Computed values

formula  symmetry  system  functional  remark  calculated minimum direct energy gap [eV]  measured
Cs2CdS2O6  R-3m  at 6 GPa  GLLB-SC  -  6.238  -
YLuAl2O6  R3  -  HSE06@PBE  -  7.083  -
Ba2InSbTe5  Cmc21  -  HSE06@PBE  -  1.412  -
GaAl2N3  P3m1  -  GGA-PBEsol  -  2.953  GaAl2N3 (alloy, P63mc): band gap 4.87 eV (film, optical transmittance and reflectance)
Sc2InGaS6  Cm  -2% biaxial strain in the (001) plane  LDA  -  1.537  -
Cs2HF  R-3m  +1.2% uniaxial strain along [0001]  GGA-PBE  -  3.419  -
Cd3SeTe2  P3m1  at 1.5 GPa  GGA-PBEsol  -  0.329  -
wurtzite BeTe  -  -  GW (G₀W₀@PBE)  -  3.816  BeTe (F-43m): smallest direct gap 4.2 eV
BiTeCl  P6_3mc  +1% biaxial strain in the (0001) plane  GW (G₀W₀@LDA)  -  1.649  unstrained BiTeCl (polar hexagonal layered, P63mc): band gap 0.7 eV (optical spectroscopy)
ScTeCl  -  sheet, +2% uniaxial strain along a shortest lattice vector  HSEsol  -  2.973  -
Al6S7  P2_1/m  -  LDA  doubtful: the gap is so narrow that the bands may be crossed or inverted  0.033  -
willemite-II Si3N4  I-43d  +2.4% uniaxial strain along [001], other dimensions held  HSE06@PBE  -  5.619  unstrained Si3N4 (cubic spinel, Fd-3m): band gap 4.8 eV (powder, soft X-ray absorption and emission spectroscopy)
SnGeO4  Cmmm  +1% biaxial strain in the (001) plane  PBE0@PBE  -  3.377  -
MgHgSeTe  R3m  -4.5% uniaxial strain along [1-100]  HSE06@PBE  -  0.819  -
SrBaHfTiO6  P4/mmm  on the lattice of SrBaHfZrO6  HSE03  -  2.977  -
HgZnTe2  P-4m2  -4.5% uniaxial strain along [001], other dimensions held  mBJ  -  1.073  -
Ga3B2N5  I-4m2  +3% shear strain between [001] and [110]  GGA-PBEsol  -  2.900  -
BaTiO3  P4mm  on the lattice of PbTiO3  GW (G₀W₀@PBE)  -  4.460  unstrained BaTiO3 (tetragonal, P4mm): smallest direct gap 3.05 eV (single crystal, 298 K, from k^2 extrapolation, optical absorption edge)
Mg2AsI  R3m  on the lattice of Mg2AsBr  optB88-vdW  -  1.089  -
Ge5Si3  P3m1  -  GGA-PBEsol  -  0.286  -
CaGa2PbO6  R-3  at 3 GPa  HSE06@PBE  -  3.944  -
MgZn2O3  Cmc2_1  Cmc21 order with 56% unlike pairs  PBE0@PBE  -  3.977  MgZn2O3 (alloy, P63mc): band gap 3.99 eV (film, optical transmission)
NaLuS2  R-3m  -  PBE0@PBE  -  5.150  -
MgHg3S4  Pm  -  r²SCANh  -  1.174  -